{"compound": "trigonal SnHfS2Te2", "space_group": "P3m1", "system": "+3% uniaxial deformation along [11-20], cell otherwise fixed", "method": "rVV10", "remark": "without LO-TO splitting", "maximum zone-center phonon frequency (no LO-TO splitting) [cm-1]": 267}
{"compound": "NbVW", "space_group": "I4mm", "method": "DFT-PBEsol", "elastic Debye temperature θ_D [K]": 251.8}
{"compound": "rhombohedral Sr2CsO6I", "space_group": "R-3", "method": "DFT-r2SCAN", "average volume per atom [Å³ per atom]": 18}
{"compound": "tetragonal calcium dicarbide", "space_group": "P4_2/mnm", "method": "r2SCAN+rVV10", "formation energy [eV/atom]": -0.1, "measured": "CaC2 (C11, I4/mmm): formation enthalpy -59.8 kJ/mol, or -0.207 eV/atom (298 K)"}
{"compound": "CrB-type ScSi", "space_group": "Cmcm", "system": "at 5 GPa", "method": "DFT-r2SCAN", "calculated bandgap energy [eV]": 0.0, "measured": "ScSi (Cmcm) at ambient pressure: band gap 0 eV (metallic, no gap)"}
{"compound": "tetragonal SnNbTa", "space_group": "I4mm", "method": "PET-OMat-S (machine-learned potential)", "G_VRH [GPa]": 76.91, "E_Hill [GPa]": 197.6, "elastic stiffness constant C11 [GPa]": 222.4, "elastic stiffness constant C12 [GPa]": 129.7, "elastic stiffness constant C13 [GPa]": 103.2, "elastic stiffness constant C33 [GPa]": 260.6}
{"compound": "orthorhombic In5ZnRh4La2", "space_group": "Cmmm", "method": "DFT-PBEsol", "elastic Debye temperature θ_D [K]": 241.8}
{"compound": "Li2TaNbO6", "space_group": "P1", "method": "DFT-r2SCAN", "remark": "doubtful", "m_e* [m0]": 3.25}
{"compound": "monoclinic AlGaIn2P3Sb", "space_group": "Cm", "method": "PET-OMAD-S (machine-learned potential)", "average volume per atom [Å³ per atom]": 25}
{"compound": "rhombohedral InScS3", "space_group": "R3c", "method": "DFT-r2SCAN", "ρ_calc [g/cm3]": 3.900, "mean nearest-neighbour distance [Å]": 2.558, "a-axis lattice constant [Å]": 6.537, "c lattice constant [Å]": 17.67, "avg. NN distance at the In site (6 neighbors) [Å]": 2.652}
{"compound": "Mg2Co3Ga", "space_group": "R-3m", "system": "+2% biaxial strain in the (0001) plane", "method": "AM05", "net spin moment [μ_B/atom]": 0.6}
{"compound": "hexagonal gadolinium(III) oxide", "space_group": "P-3m1", "system": "shear strain of +3.38% between the [1-100] and [0001] directions", "method": "DD-r2SCANH", "remark": "doubtful: the k-points may have missed a band edge, or a crossing of bands", "calculated bandgap energy [eV]": 6.0, "measured": "unstrained Gd2O3 (Ia-3): band gap 5.4 eV (at an unstated temperature)"}